Computed values

Calculations on 119Sn Mössbauer spectroscopy of hexagonal C2Sc4SnTe (P-6m2, #187) with r2SCAN yield a chemical isomer shift of tin relative to SnO2 or CaSnO3 of 2.22 mm/s, a Mössbauer quadrupole splitting of tin of 3.07 mm/s, a principal EFG component Vzz at the Sn site of -37.0 ×10²¹ V/m² and a Sn quadrupolar asymmetry parameter ηQ of 0.00. With r2SCAN, we obtain for trigonal MgO6PtPu (P-31c, #163) a magnitude of the Pu spin magnetic moment with spin-orbit coupling of 1.96 μ_B. With r²SCAN+rVV10, we obtain for monoclinic Na3PaTe6U2 (C2/m, #12) an occupation n_6d per Pa atom of 2.5, an occupation n_5f per Pa atom of 1.9, a DOS-weighted average of E − EF over occupied Pa 5f states of -0.90 eV, an occupation n_6d per U atom of 2.3, an occupation n_5f per U atom of 3.1 and a DOS-weighted average of E − EF over occupied U 5f states of -0.95 eV. Calculations on hexagonal P7Ru12Sr2 (P-6, #174) with r2SCAN yield a free-carrier plasma energy without interband screening of 1.69 eV, a minimum Drude plasma frequency over polarization directions of 1.05 eV, an energy of the lowest-lying plasmon of 21.22 eV, a solar absorptance of an opaque sample of 45 %, a T_lum (film thickness 10 nm) of 21 % and a bandwidth of hyperbolic dispersion of 0.00 eV. With r2SCAN, we obtain for rhombohedral B6Ir12Sr (R-3m, #166) a magnitude of the B quadrupole coupling constant of 0.543 MHz and a highest NQR transition frequency for B of 0.302 MHz. With r²SCAN+U, we obtain for Sr2Pb2CuFeO6 (Pnc2) an elastic constant C44 of 39.1 GPa, an elastic constant C55 of 17.9 GPa and an elastic constant C66 of 28.4 GPa. With r2SCAN, we obtain for tetragonal NpRu2Si2 (I4/mmm, #139) a magnitude of the Np spin magnetic moment with spin-orbit coupling of 3.43 μ_B. With r2SCAN, we obtain for tetragonal LaMgNY2 (P4/mmm, #123) a density of states at the Fermi level of 0.74 per eV per atom. With r2SCAN, we obtain for Sc2HfAs3 (I4/mmm) a Bader volume averaged over Sc sites of 11.0 Å3, a Bader volume averaged over Hf sites of 14.2 Å3 and a Bader volume averaged over As sites of 28.2 Å3. Calculations on Ca2YAu2 (P4/mbm) with r2SCAN yield a density of states at the Fermi level of 0.57 per eV per atom. With r2SCAN, we obtain for rhombohedral LaOSbZn (R-3m, #166) an effective mass of electrons in the (001) plane of 0.92 m₀ and an electron effective mass along c of 0.52 m₀. With r²SCAN+rVV10, we obtain for monoclinic Br2Cl4PuRb2 (C2/m, #12) a hole mass 20° off the ab-plane normal of 1.7 m₀ and a hole eff. mass (b direction) of 6.8 m₀. Calculations on triclinic BaBr6K2 (P-1, #2) with HSE06 yield a calculated energy band gap of 3.07 eV. With r²SCAN+rVV10, we obtain for 121Sb Mössbauer spectroscopy of orthorhombic AuSbSe (Pmn21, #31) a Sb IS vs. InSb of -2.87 mm/s, an electric quadrupole interaction parameter eQV_zz for antimony of -9.12 mm/s, a principal EFG component Vzz at the Sb site of 20.8 ×10²¹ V/m² and a Sb quadrupolar asymmetry parameter ηQ of 0.00. With r2SCAN, we obtain for orthorhombic Ga4PdRh3 (Pmmm, #47) an occupation n_4d per Rh atom of 8.4, a DOS-weighted average of E − EF over occupied Rh 4d states of -3.11 eV, an occupation n_4d per Pd atom of 9.3, a DOS-weighted average of E − EF over occupied Pd 4d states of -4.06 eV, an occupation n_4s per Ga atom of 1.0 and a DOS-weighted average of E − EF over occupied Ga 4s states of -8.14 eV. Calculations on CaLa2Ir9 (R-3m) with r2SCAN yield an imaginary part of the interband dielectric function at 3 eV of 17 and an imaginary part of the interband dielectric function at 5 eV of 9.5. Calculations on InAlCrF6 (C2) with r²SCAN+U yield a formation energy per atom of -2.98 eV/atom. With r2SCAN, we obtain for tetragonal MgNi2Sc (P4/mmm, #123) a nearest-neighbour bond length d(Mg–Ni) of 2.67 Å and a nearest-neighbour bond length d(Sc–Ni) of 2.68 Å. In the lab, AgPS3 (C2/m) shows a volume of 21.13 Å³/atom (diffraction). With r2SCAN, we obtain for monoclinic AgPS3 (C2/m, #12) a volume of 22.3 Å³/atom. With r²SCAN+rVV10 shifted to the HSE06 gap, we obtain for triclinic AuLa3S6 (P-1, #2) a n (λ = 589 nm, E at 38° to a) of 2.60, a refractive index at 589 nm at 32° to the c axis of 3.59 and a real part of the refractive index at 589 nm with the electric field 21° off the b axis of 3.57. Calculations on trigonal N4O2Ti9 (P-3c1, #165) with r2SCAN (remark: metallic, and in good metals electrons carry most of the heat) yield a Pugh's ratio B/G of 1.67, a longitudinal speed of sound of 8.97 km/s, a shear wave velocity of 5.18 km/s, an average sound velocity of 5.75 km/s, a TD of 767 K and a theoretical minimum κL of 2.2 W m-1 K-1. With r2SCAN, we obtain for orthorhombic Ni3Rh3Sc2 (Pmmm, #47) a bulk elastic modulus of 174 GPa. With r2SCAN, we obtain for orthorhombic PbSnY (Cmcm, #63) a volume of 27.6 Å³/atom. Calculations on monoclinic C15H12N2O2S (P21, #4) with r²SCAN + spin-orbit coupling yield a VB spin splitting of 0.00 meV and a CB spin splitting of 0.00 meV. Calculations on Nd3Pt4 (R-3) with r2SCAN yield a volume-normalized absorption cross section of a small nanosphere in water (400–700 nm) of 14 μm²/μm³ and a volume-normalized absorption cross section of a small nanosphere in water (700–1350 nm) of 4.8 μm²/μm³. Calculations on orthorhombic LaO12Y7 (I212121, #24) with r²SCAN shifted to the HSE06 gap yield a refractive index extrapolated to infinite wavelength of 1.90, a clamped-ion dielectric permittivity ε(∞) of 3.60, a RI at 589 nm of 1.93, an optical birefringence (λ → ∞) of 0.005, a birefringence at 589 nm of 0.005 and an Abbe number (νd) of 43. Calculations on tetragonal LaN4TaTh (I4mm, #107) with HSE06 yield a calculated minimum vertical gap between the valence and conduction bands of 1.13 eV, a bandgap calculated with spin–orbit coupling (SOC) of 0.97 eV and a calculated smallest direct gap including spin–orbit coupling (SOC) of 0.98 eV. Calculations on tetragonal Au5Cs8H (I-4, #82) with r2SCAN yield a ⟨q_Bader⟩(Cs) of 0.71 e, a ⟨q_Bader⟩(Au) of -0.97 e and a ⟨q_Bader⟩(H) of -0.79 e. With r²SCAN+U, we obtain for tetragonal half-doped LSMO (I-42m, #121) a free-carrier plasma frequency of 3.22 eV, a root-mean-square Fermi velocity of 6.28 ×10⁵ m/s, a ρ0λ product of 31.6 ×10⁻¹⁶ Ω m², a ħω_p,min of 2.99 eV, a largest principal value of ωp of 3.64 eV and a ρλ product along the best axis of 28.8 ×10⁻¹⁶ Ω m². With r²SCAN+rVV10, we obtain for triclinic C17H12ClN3O5 (P-1, #2) a dNN(C–C) of 1.36 Å and a nearest-neighbour bond length d(C–Cl) of 1.74 Å. Calculations on triclinic C6H9F6NdO9 (P-1, #2) with r²SCAN+rVV10 yield an elastic constant C24 of 3.1 GPa, an elastic constant C25 of -1.9 GPa, an elastic constant C26 of -2.2 GPa, an elastic constant C34 of -2.1 GPa, an elastic constant C35 of -1.5 GPa and an elastic constant C36 of -4.3 GPa. With r2SCAN, we obtain for Ba2InTaO6 (Fm-3m) a Bader volume averaged over Ba sites of 22.0 Å3, a Bader volume averaged over In sites of 11.1 Å3, a Bader volume averaged over Ta sites of 8.8 Å3 and a Bader volume averaged over O sites of 13.2 Å3.